1. Ni4SiGe3 [Pm]: PET-OMat-S (machine-learned potential) average volume per atom 13.3 Å³/atom
2. ordered TaW1.5Mo0.5N3 [P3m1, No. 156], +1% biaxial strain in the (11-20) plane: PET-OMat-S (machine-learned potential) average volume per atom 12.4 Å³/atom
3. IrNi3GeSi3 [Pm, No. 6]: SevenNet-l3i5 (machine-learned potential) bulk modulus 169 GPa
4. SrMgOTe [Cmcm, No. 63]: SevenNet-l3i5 (machine-learned potential) average volume per atom 23.6 Å³/atom
5. CuGeO2 [P4/nmm, No. 129]: DFT (PBE) average volume per atom 14.6 Å³/atom
6. Si3CGe2 [Cm]: PET-MAD-S 1.6 (machine-learned potential) ΔHf 0.26 eV per atom
7. Au2ZnSiS4 [I-42m, No. 121], at 2 GPa: PET-OMAD-S (machine-learned potential) average volume per atom 19.6 Å³/atom
8. Ir2ZnB2 [I4/mmm, No. 139], -3.6% biaxial strain in the (001) plane: PET-OMAD-S+D3(BJ) (machine-learned potential) total energy per atom referenced to zero strain 27.77 meV per atom, average in-plane normal stress (+ tensile, − compressive) -11.52 GPa
9. ZrO2 [Pca21], -1.5% biaxial strain in the (001) plane: DFT (PBEsol) static relative permittivity 24.5; vs observed: unstrained ZrO2 (phase not stated): static permittivity 25 (approximate value)
10. PbZnSSe [Pmm2, No. 25]: DFT (PBE) D_calc 5.460 g/cm^3, mean NN distance 2.551 Å, a 4.127 Å, b-axis length 4.342 Å, lattice parameter c 6.509 Å, mean distance between the lead site and the 4 closest atoms 2.906 Å
11. ZnGaAlO4 [Imma, No. 74]: DFT (PBEsol) theoretical direct gap Eg,dir 3.224 eV
12. MnCoPtNi [Pmmm, No. 47], -2.25% biaxial strain in the (100) plane, other dimensions held: WC total magnetic moment per atom 1.03 Bohr magnetons per atom
13. MgFe5O8 [Imm2, No. 44]: PBE+U total magnetic moment per atom 0.29 Bohr magnetons per atom
14. CaHfMoO6 [P312, No. 149]: LAK (remark: doubtful) directional harmonic mean hole mass ⟨1/mh*⟩⁻¹ 4.653 m₀
15. Co2InP [P21]: DFT (PBEsol) (remark: doubtful: the average over energy may be far from the value at the Fermi level itself, and can even change the other way) electronic density of states near the Fermi level (within about 0.2 eV) 0.432 states/eV per atom
16. MgCd2Te3 [P3m1], +2.4% uniaxial strain along [11-20]: DFT (PBEsol) directional harmonic mean hole mass ⟨1/mh*⟩⁻¹ 0.237 m₀, total energy per atom referenced to zero strain 2.140 meV per atom, σ_uniaxial (tensile > 0) 0.873 GPa
17. Al2PAs [P-4m2]: PET-OMat-S (machine-learned potential) total energy with respect to the Cm structure -0.09 meV per atom
18. Ga2Al3NAs4 [I-4m2, No. 119]: GFN1-xTB (tight binding) lowest ω_opt(Γ) (< 0 if imaginary) 43.93 1/cm
19. TlAlPAs [P3m1, No. 156]: DFT (PBEsol) (remark: without LO-TO splitting) highest-frequency Γ mode without LO–TO splitting 373 1/cm
20. TiSi2O6 [C222, No. 21]: DFT-LDA theoretical bandgap 4.25 eV
21. IrRh [P4/mmm, No. 123]: DFT (PBE) average volume per atom 14.3 Å³/atom
22. VTaC2 [R-3m, No. 166]: DFT (PBEsol) electronic density of states near the Fermi level (within about 0.2 eV) 0.407 states/eV per atom, average Fermi velocity 4.930 10⁵ m/s
23. delta-tantalum mononitride: DFT (r2SCAN) average volume per atom 10.7 Å³/atom; vs observed: TaN (P6/mmm): volume 11.28 Å³/atom (diffraction)
24. HfZrSnS6 [P3m1]: optB88-vdW (remark: doubtful: it includes the strain energy of another functional's geometry) ΔHf -1.38 eV per atom
25. ordered Zr0.5Ti0.5Si [Cmmm, No. 65]: LAK (remark: doubtful) average Fermi velocity 3.898 10⁵ m/s
26. Mg3B5C [Amm2, No. 38]: DFT (r2SCAN) electronic density of states near the Fermi level (within about 0.2 eV) 0.140 states/eV per atom
27. Cu2NbBiO6 [R-3]: DFT (PBEsol) total magnetic moment per atom 0.20 Bohr magnetons per atom
28. GaBP2 [P-6m2]: hybrid DFT (HSE06) theoretical direct gap Eg,dir 0.849 eV
29. ordered MoSSe0.25Te0.75 [Pm, No. 6], +1% biaxial strain in the (001) plane: DFT-LDA directional harmonic mean hole mass ⟨1/mh*⟩⁻¹ 1.091 m₀
30. YAl2GaO6 [R3, No. 146]: DFT-LDA me* 0.38 m₀
31. ordered SrTi0.5Hf0.5O3 [P4mm, No. 99]: DFT-LDA ΔHf -3.68 eV per atom
32. Y3ScAl2N6 [Pmmm, No. 47]: PET-MAD-S 1.6 (machine-learned potential) lowest ω_opt(Γ) (< 0 if imaginary) -321.0 1/cm